| compound | space group | system | functional | remark | result | experimental value |
|---|---|---|---|---|---|---|
| HgNaN3O6 | R3 | - | PBEsol | doubtful | harmonic average of the effective mass of holes over crystal directions 2.067 m_0 | - |
| ZnN6 | C2 | at 6 GPa | r2SCAN | - | median energy of optical excitations 6.177 eV | - |
| SnHgAg2STe3 | Cm | - | PET-OMat-S (machine-learned potential) | - | bulk modulus B0 35 GPa | - |
| Ir2FeGe | Fm-3m | - | PBEsol | - | total magnetic moment per atom 0.90 μB/atom | - |
| K2NiF4-type calcium orthosilicate | - | at 16 GPa | LDA | - | mean atomic volume 9.5 Å³ per atom | Ca2SiO4 (P21/c) at ambient pressure: volume 14.02 Å³/atom (298 K, diffraction) |
| In3Ir4Fe | P4/mmm | - | r2SCAN-L | - | mean density of states in a window of roughly ±0.2 eV centred on EF 0.416 states/eV per atom; spin polarization near the Fermi level -25.13 %; maximum local spin moment 3.248 μ_B | - |
| InHgAgTe3 | Cm | - | LMBJ | doubtful | harmonic average of the effective mass of holes over crystal directions 0.162 m_0 | - |
| CoRuTi2Sb2 | R3m | on the lattice of Ti2FeCoSb2 | LDA | - | mean density of states in a window of roughly ±0.2 eV centred on EF 0.961 states/eV per atom | - |
| C5H3Cl2HgI2N | C2/c | - | r2SCAN+D3(BJ) | - | harmonic average of the effective mass of holes over crystal directions 1.124 m_0 | - |
| C10H24Cu2N4O8 | P-1 | at 1 GPa | PBEsol+U+SOC | not the ground state | maximum local spin moment 0.666 μ_B; magnitude of the largest atomic orbital magnetic moment 0.075 μ_B | - |
| ordered In0.4Ga0.6P0.8Sb0.2 | Cm | +1.2% uniaxial strain along [010] | r2SCAN | - | calculated minimum direct band gap 1.071 eV | - |
| Pt7Co2 | P-31m | - | LDA | - | mean atomic volume 13.9 Å³ per atom | - |